When La2C3 in I-43d is calculated with r²SCAN, the enthalpy of formation is -0.3 eV per atom. When rhombohedral CaNi3 in No. 166 is calculated with r2SCAN+rVV10, the ratio of the second-largest to the largest principal plasma energy is 1, the flat-surface solar absorptance is 38 %, the visible light transmission (VLT) at 10 nm film thickness is 26 %, the LSPR quality factor −ε′/ε″ (λ = 633 nm) is 0.32, the optical reflectance for 633 nm light is 60 % and the polarization-dependent reflectance difference (633 nm) is 6 points. We ran HSE06 on SrCa3Hf4O12 in Pm and found that its mean atomic volume is 13 A^3/atom. We ran r2SCAN, from the Fermi surface on WC-type zirconium monotelluride and found that its mean plasma energy ħω_p is 1.04 eV. When orthorhombic Ca2ZnSi in No. 38 is calculated with r²SCAN, the density is 2.87 g/cm^3, the decomposition energy ΔEd (compound minus competing phases) is 51 meV atom⁻¹, the cohesion energy is 3.01 eV per atom and the electronic density of states at the Fermi level N(EF) is 0.40 per eV per atom. We ran r²SCAN on a (1 0 2) slab of orthorhombic La3RhSn in No. 62 and found that its E_vac − EF is 3.1 eV. We ran the Boltzmann equation for a metal (on r2SCAN's electron-phonon coupling, with PBEsol's spin-orbit correction) on orthorhombic LuZr2N3 in No. 71 and found that its conduction-electron mean free path at room temperature calculated with r2SCAN plus any correction for spin-orbit interaction is 6.6 nm, its r2SCAN electron-phonon resistivity at room temperature, SOC-corrected where applicable is 15.64 micro-ohm cm, its ρ(300 K) for 8 nm × 8 nm wire (r2SCAN, SOC-corrected where applicable) is 23.0 micro-ohm cm, its electron mean free time in the Drude model at room temperature is 6.67 fs, its maximum-to-minimum directional resistivity ratio from r2SCAN with any spin-orbit coupling correction is 1.35 and its lowest principal value of ρe-ph at room temperature from r2SCAN with any correction for spin-orbit interaction is 14.15 micro-ohm cm. We ran HSE06 on tetragonal LiGdCuTe4 in No. 129 and found that its theoretical bandgap is 0.0 eV. When orthorhombic AgSn2Se3 in No. 71 is calculated with Eliashberg theory (on r2SCAN's linear response, with PBEsol's spin-orbit correction), the γ (r2SCAN, with SOC correction if any) is 8.69 mJ/(mol K²), the anisotropic Migdal–Eliashberg critical temperature Tc (r²SCAN, SOC-corrected where applicable) is 3.4 K, the λep is 0.73, the r2SCAN superconducting transition temperature from isotropic Eliashberg theory including any spin-orbit correction is 3.1 K, the superconducting gap variation across the Fermi surface (r2SCAN, SOC-corrected where applicable) is 48 % and the London magnetic penetration depth of the defect-free crystal (r2SCAN plus any SOC correction) is 69 nm. We ran HSE06 on rhombohedral Ag2ReCl6 (silver hexachlororhenate) in No. 148 (remark: without spin-orbit coupling) and found that its minimum direct CB1–CB2 splitting near the CBM (HSE06, up to 5 eV) is 0.10 eV and its in-plane averaged me* (HSE06) is 2.61 m_e. When tetragonal HgZnGe2As4 in No. 82 is calculated with HSE06+D3, the theoretical bandgap is 0.6 eV. We ran r2SCAN+U on 12R-Ba4CeMn3O12 and found that its phonon mean free path at 50% cumulative lattice thermal conductivity at room temperature (BTE, r2SCAN+U) is 8.9 nm and its four-phonon scattering fraction for heat-carrying modes at room temperature from the Boltzmann transport equation with r2SCAN+U is 11.4 %. We ran r2SCAN+rVV10 on Sc2ZrN3 in Immm and found that its density is 5.37 g/cm^3, its decomposition energy ΔEd (compound minus competing phases) is -1 meV atom⁻¹, its cohesion energy is 7.02 eV per atom and its electronic density of states at the Fermi level N(EF) is 0.19 per eV per atom. When a (10-10) slab of hexagonal Sc3SiN2 in No. 194 is calculated with r²SCAN, the E_vac − EF is 2.9 eV. We ran r²SCAN on a (0 1 0) slab of orthorhombic TaSbO4 in No. 52 and found that its surface energy per unit area is 0.5 J/m². We ran HSE06 on orthorhombic MgZn3O4 in No. 31 and found that its theoretical bandgap is 3.2 eV. When Mg0.25Zn0.75O (alloy, wurtzite, P63mc) is measured, the band gap is 3.8 eV (film, 300 K, optical absorption).